DFT results

r²SCAN run on KW7Si6N18 (C2/m) finished: bulk modulus = 115 GPa
r²SCAN run on Cu3Hg4Ga (P4/mmm), (113) surface (remark: perhaps lowered by a distortion) finished: surface energy = 0.38 J/m2
r²SCAN+rVV10 run on trigonal Al14As3P11 (12-30) surface (P3, #143) finished: surface energy = 1.00 J/m2
r²SCAN run on orthorhombic CoCaP (Pnma, #62) finished: shear modulus = 35 GPa, Young's modulus = 88 GPa
r²SCAN+rVV10 run on cubic PdP4F12 (321) surface (I-43m, #217) finished: surface energy = 0.11 J/m2
RPBE run on cubic Co7Mg4P6 (111) surface (Im-3m, #229) finished: adsorption energy of O by RPBE = -0.05 eV, adsorption energy of CO by RPBE = -1.48 eV, adsorption energy of O less that of CO by RPBE = 1.43 eV
r²SCAN run on hexagonal Zr2SrN3 (P63mc, #186) finished: shear modulus = 120 GPa, Young's modulus = 296 GPa
r²SCAN+U run on Ni17Rh2O20 (P-1) finished: shear modulus = 99 GPa, Young's modulus = 256 GPa
r²SCAN run on Co2RhPt (P2/m) finished: largest atomic moment = 2.21 μB, magnetisation = 1.22 T, size of the spin polarisation at Fermi level = 47 %, lead of parallel spins over the best other order = 37 meV per magnetic atom
r²SCAN+rVV10 run on Li7BiS2 (Pnma) finished: net magnetic moment = 0.00 μB/atom
r²SCAN+D4 run on FrAc2SbTe2 (P63/mmc) finished: net magnetic moment = 0.00 μB/atom
an estimate of Ce³⁺'s light (PBEsol ΔSCF and a learned potential's force constants) run on orthorhombic CaYAlO4 (calcium yttrium aluminate) (Pnma, #62), site: Ca finished: estimated Stokes shift of Ce³⁺ = 0.38 eV, estimated width of each of Ce³⁺'s two emission bands at 300 K = 257 meV
r²SCAN run on orthorhombic IrRhGe (Pnma, #62) finished: volume = 14.1 Å³/atom
r²SCANh run on tetragonal AgAc2LiO4 (P4/mmm, #123) finished: formation energy = -2.60 eV/atom
band alignment (HSE06, as a correction to r²SCAN+rVV10) run on PbNb2Mo4S12 (Pnnm), (010) surface, against: TiO2 finished: barrier for electrons from rutile TiO2 by HSE06 at the most stable face = 1.51 eV, barrier for holes from rutile TiO2 by HSE06 = -3.53 eV, limiting barrier from rutile TiO2 by HSE06 = -3.53 eV
r²SCAN run on trigonal Zr2Tb4N5 (01-12) surface (P-3m1, #164) finished: work function = 2.82 eV